DFT results

HSE gives rhombohedral BaTiO3 in R3m a calculated lowest direct bandgap of 4.084 eV. In the lab, BaTiO3 (tetragonal, P4mm) shows a smallest direct gap of 3.13 eV (single crystal, 298 K, from k^2 extrapolation, optical absorption edge).

GGA-PBEsol predicts that Cd₅S₂SeTe₂ in R3m ((0001) biaxial strain, ε = -1%) has an a of 4.300 Å, a c-axis lattice parameter of 53.83 Å, a D_calc of 5.550 g cm⁻³, a nearest-neighbor distance averaged over all atoms of 2.618 Å, a minimum first-shell distance around Cd of 2.526 Å and a maximum first-shell bond length around cadmium of 2.811 Å.

GGA-PBE gives TaNbN2 in P-6 (-1.5% uniaxial strain along [0001]) a D(E) averaged from about 0.4 eV below to about 0.4 eV above EF of 0.125 states/eV per atom, an energy difference ΔE with respect to the unstrained lattice of 4.828 meV per atom and a tension-positive uniaxial stress of -8.889 GPa.

GGA-PBEsol predicts that Hg₂BaP₂ in P3̄m1 has a ΔHf of -0.44 eV atom⁻¹.

GGA-PBEsol gives NaHS in P21/m a V/N of 16.5 Å³/atom.

rSCAN gives a 2D form of V₂Te₃S (remark: doubtful: the result may have an error that comes from the set-up or the analysis) an EA of 4.77 eV.

GGA-PBE gives Zn₂CdTe₃ in Cm (Cm ordering, 50% unlike pairs) a calculated lowest direct bandgap of 0.849 eV.

GGA-PBE gives β-lithium metatitanate in C2/c ((100) biaxial strain, ε = +1%) an a of 5.066 Å, a unit-cell parameter b of 8.924 Å, a c-axis lattice parameter of 9.896 Å, a D_calc of 3.319 g cm⁻³, a nearest-neighbor distance averaged over all atoms of 2.008 Å and a minimum first-shell distance around O of 1.963 Å. Experiment gives Li2TiO3 (C2/c) a = 5.049, b = 8.807, c = 9.715 Å (powder X-ray diffraction, on the paper's own axes). Experiment gives unstrained Li2TiO3 (C2/c) a density of 3.42 g/cm³.

LDA gives VTaSe₅ in I4mm (1 GPa) a D(E) averaged from about 0.2 eV below to about 0.2 eV above EF of 0.658 states/eV per atom.

GGA-PBEsol gives Ba₃SiS in Pm3̄m a V/N of 40.3 Å³/atom.

PBE+D3(BJ) gives InTe in P63/mmc (at 1.5 GPa) a relative enthalpy ΔH vs. the R3m polymorph of 5.04 meV per atom.

HSE06@PBE predicts that vacancy-ordered double perovskite cesium hexachlorostannate(IV) (uniaxial strain ε = +2.4% along [001]) has a calculated band gap Eg of 3.94 eV. In the lab, unstrained Cs2SnCl6 (vacancy-ordered double perovskite, Fm-3m) shows a band gap of 3.9 eV.